Computed values

Formula & Space group & System & Theory & Result & experiment \\
\hline
cubic SrF$_2$ & Fm$\bar{3}$m & - & PET-OMat (a learned potential that was trained on PBE), at its own relaxed structure and not DFT's & V/N 16.8 Å³/atom & volume = 15.54 Å³/atom (diffraction) \\
Be2SiO4 & R-3 & - & B3LYP & V/N 8.9 Å³/atom & volume = 8.82 Å³/atom (diffraction) \\
c-BN & - & - & r2SCAN+D4 & Γ-point TO mode frequency 1051 cm-1 & zone-centre TO phonon = 1065 cm⁻¹ (zincblende, 298 K, Raman microprobe) \\
spinel HgCr$_2$Se$_4$ & - & - & r2SCAN+D4 & magnetic moment 0.86 μB per atom & saturation moment per atom = 0.806 μB (spinel) \\
orthorhombic LaRhO$_3$ & - & - & r2SCAN0 & V/N 12.3 Å³/atom & volume = 12.43 Å³/atom (294 K, diffraction) \\
CaB3O3(OH)5·4H2O & P21/c & - & DFT-LDA & elastic stiffness coefficient c$_{33}$ 79.3 GPa; elastic stiffness coefficient c$_{44}$ 30.5 GPa; elastic stiffness coefficient c$_{66}$ 22.6 GPa & - \\
B2 ScRu & Pm$\bar{3}$m & - & vdW-DF3-opt2 & ΔH$_f$ -0.55 eV/atom & formation enthalpy = -89 kJ/mol (powder, direct synthesis calorimetry) \\
fcc Pb & - & - & revTPSS & longitudinal sound speed c$_l$ 2.40 km s⁻¹; transverse elastic wave velocity 1.10 km s⁻¹; Debye temperature θ$_D$ 117 K & longitudinal speed of sound = 2160 m/s (rolled), transverse speed of sound = 700 m/s (rolled), Debye temperature = 105 K (compiled low-temperature limit) \\
cubic In$_2$O$_3$ & - & - & RPBE & bulk modulus B 131 GPa & bulk modulus = 184 GPa (powder, synchrotron XRD in diamond anvil cell at room temperature) \\
tetragonal FeSe & - & - & OFR2 & V/N 20.9 Å³/atom & volume = 19.68 Å³/atom (293 K, diffraction) \\
HoRh2 & Fd-3m & - & PBE0 & a-axis lattice constant 7.442 Å & a = 7.425 Å (diffraction) \\
Na$_6$Si$_3$OS$_8$ & P2$_1$/c & - & B3LYP & a-axis lattice constant 6.917 Å; cell parameter along the b axis 14.534 Å; lattice parameter c 17.823 Å; β angle 110.53 degrees & - \\
corundum-type Ti2O3 & R-3c & - & MS2 & elastic stiffness coefficient c$_{33}$ 317 GPa; elastic stiffness coefficient c$_{44}$ 108 GPa; elastic stiffness coefficient c$_{66}$ 97.7 GPa & - \\
Tl$_2$TeI$_6$ & P2$_1$/c & geometry: r2SCAN-rVV10 & G0W0 from r2SCAN & calculated E$_g$ 2.46 eV & optical gap = 1.47 eV (optical) \\
MnV$_2$O$_4$ & Fd$\bar{3}$m & - & r²SCAN & cohesive energy per atom 5.89 eV/atom & - \\
wolframite InNbO$_4$ & - & - & LAK & a-axis lattice constant 4.901 Å; cell parameter along the b axis 5.844 Å; lattice parameter c 5.185 Å; β angle 90.96 degrees & a = 4.843, b = 5.771, c = 5.149 Å (powder X-ray diffraction at ambient conditions, on the paper's own axes) \\